Simulation summary

According to DFT (PBE), tungsten titanium silicide (WTi3Si4) [No. 6] has a unit cell dimension a of 4.964 angstrom, a lattice parameter b of 3.687 angstrom, a c lattice constant of 6.421 angstrom, a mass per unit volume of 6.215 g/cm^3, an avg. NN distance r_NN of 2.477 angstrom and a lattice parameter β (conventional cell) of 90.65 deg. According to DFT (PBEsol), zinc germanide (Zn3Ge2) [No. 127] has an average DOS within approximately ±0.2 eV of the Fermi level of 0.364 states/eV per atom. According to Stillinger-Weber (force field), ordered CdS0.1Se0.9 [No. 8] (applied [010]–[100] shear of +4.5%) has a ΔE vs. the undeformed cell of 5.893 meV per atom and a shearing stress (τ) of 1.514 GPa. According to DFT (PBEsol), gallium bismuth selenide (Ga2BiSe4) [No. 126] has a hole effective mass (harmonic mean over directions) of 0.661 m0. At the MACE-MPA-0 (machine-learned potential) level, zinc-blende GaN [F-43m] (+1.5% biaxial strain in the (001) plane) shows a ΔE vs. the undeformed cell of 3.473 meV per atom and a mean in-plane stress (negative in compression) of 3.175 GPa. At the DFT (PBEsol) level, calcium magnesium arsenide (CaMg2As2) [No. 164] shows a compression modulus of 53 GPa. At the revPBE level, Mo2Ru3 [R-3m] shows a computed bandgap energy of 0.00 eV. According to DFT (LDA), SnC [P63mc] has a conduction-band effective mass of 0.08 m0. According to DFT (PBE), AuCu3-type Sn3Y [No. 221] has an average DOS within approximately ±0.2 eV of the Fermi level of 0.564 states/eV per atom, an average electron speed at the Fermi level of 7.284 10⁵ m/s, an isotropic shear modulus μ (Hill approximation) of 16.21 GPa, an aggregate Young's modulus Y (VRH) of 44.42 GPa, an elastic stiffness coefficient c11 of 67.37 GPa and an elastic stiffness coefficient c12 of 51.93 GPa. According to DFT (PBEsol), ordered Ge0.75Si0.25 [No. 186] (applied [0001]–[1-100] shear of +1.5%) (remark: without LO-TO splitting) has an ω_max(Γ) of 395 cm-1. At the PET-OMat-S+D3(BJ) (machine-learned potential) level, ordered Zr0.25Ti0.75NCl [No. 35] shows an isotropic shear modulus μ (Hill approximation) of 34.97 GPa and an aggregate Young's modulus Y (VRH) of 84.28 GPa. At the DFT (PBE) level, Ca2TiSnO6 [P4/mmm] (remark: without LO-TO splitting) shows an ω_max(Γ) of 789 cm-1. At the DFT (PBEsol) level, hafnium vanadium oxide (HfV2O6) [No. 5] shows an average DOS within approximately ±0.2 eV of the Fermi level of 0.249 states/eV per atom, a near-E_F spin polarization of 86.55 % and a largest atomic spin magnetic moment of 0.925 μB. According to revTPSS, SiSn [P63/mmc] (remark: doubtful: it includes the strain energy of another functional's geometry) has a formation energy of 0.30 eV/atom. At the hybrid DFT (HSE06) level, half-Heusler PtTiGe ((111) biaxial strain, ε = +1%) (remark: doubtful: it includes the strain energy of another functional's geometry) shows a ΔE vs. the undeformed cell of 2.383 meV per atom. According to WC, LiCu2 [P-3m1] (on the lattice of LiAg2) has an average DOS within approximately ±0.2 eV of the Fermi level of 0.357 states/eV per atom and an average electron speed at the Fermi level of 8.789 10⁵ m/s. According to DFT (PBEsol), the La-Y-Os-Mg compound LaYOsMg [No. 216] has a computed bandgap energy of 0.00 eV. According to PET-MAD-S 1.6 (machine-learned potential), ordered Sc0.5In0.5N [No. 166] has a compression modulus of 193 GPa. At the rigid-ion Morse (force field) level, orthorhombic TiCaO3 [No. 62] ((001) biaxial strain, ε = +1%) shows a ΔE vs. the undeformed cell of 2.449 meV per atom and a mean in-plane stress (negative in compression) of 3.437 GPa. At the PET-MAD-S 1.6+D3(BJ) (machine-learned potential) level, ordered In0.5Ga0.5S [No. 160] (at the lattice parameters of InGaSe2) shows an elastic stiffness coefficient c11 of 62.57 GPa, an elastic stiffness coefficient c12 of 13.36 GPa, an elastic stiffness coefficient c13 of -0.10 GPa, an elastic stiffness coefficient c33 of -0.27 GPa and an elastic stiffness coefficient c44 of 4.69 GPa. At the DFT (r2SCAN) level, lanthanum yttrium oxide (LaYO3) [No. 12] ((001) biaxial strain, ε = -2%) shows a hole effective mass (harmonic mean over directions) of 1.906 m0, a ΔE vs. the undeformed cell of 10.94 meV per atom and a mean in-plane stress (negative in compression) of -5.701 GPa. At the rev-vdW-DF2 level, PbGeO2 [No. 8] (at 0.5 GPa) shows a mean atomic volume of 17.2 Å³ per atom. At the RPBE level, the Mn-Fe-Pd-Ni compound MnFePd3Ni3 [No. 38] shows an average DOS within approximately ±0.2 eV of the Fermi level of 0.712 states/eV per atom, a near-E_F spin polarization of -52.47 % and a largest atomic spin magnetic moment of 3.749 μB. According to DFT (r2SCAN), CsLiWO4 [F-43m] has a mean atomic volume of 21.5 Å³ per atom. At the DFT (LDA) level, lanthanum indium nitride (LaIn2N3) [No. 164] (P3m1 chemical order, 17% hetero-pairs) (remark: doubtful: it includes the strain energy of another functional's geometry) shows an energy relative to the P-3m1 ordering with 33% unlike pairs of 38.02 meV per atom. At the WC level, the Cu-Sn compound CuSn4 [No. 68] (ε_[010] = -3%, uniaxial) shows a computed bandgap energy of 0.00 eV. According to DFT (r2SCAN), lithium nickel iron oxide (LiNi2FeO4) [No. 113] has a computed E_CBM − E_VBM over the mesh k-points only (may exceed the true E_g, taken as 0 if below 0.1 eV) of 0.17 eV. According to AM05, a 2D sheet of AsSbSTe2 (both in-plane lattice constants changed by -1.5%) (remark: doubtful) has a CBM depth below vacuum of 4.63 eV. At the PBE+D3(BJ) level, SiTe2 [No. 164] (at the lattice parameters of VTe2) shows a density of states at the Fermi level of 0.444 states/eV per atom and an average electron speed at the Fermi level of 7.490 10⁵ m/s. At the DFT (PBE) level, NaCl-type CdTe shows an average DOS within approximately ±0.2 eV of the Fermi level of 0.441 states/eV per atom, an average electron speed at the Fermi level of 5.404 10⁵ m/s and an energy difference ΔE with respect to the zincblende phase of 179.9 meV per atom. According to DFT (PBEsol), Hf2Nb2CN3 [R-3m] has a mean atomic volume of 11.1 Å³ per atom. In the lab, Mg0.5Zn0.5O (alloy, P63mc) shows a band gap of 4.5 eV (film). According to HSE06@PBE, ordered Mg0.5Zn0.5O [No. 187] has a computed smallest valence-to-conduction band gap at the same k-point of 3.848 eV.